Calculated properties

We ran evGW0@PBEsol on 1T-HfS2 (P-3m1) (at 8 GPa) and found that its theoretical minimum vertical band gap is 2.398 eV.
When tetragonal VRu (P4/nmm) is calculated with DFT-HSE06, the average volume per atom is 13.2 Å³ per atom. In experiments on VRu (Pm-3m), the volume is 13.50 Å³/atom (diffraction).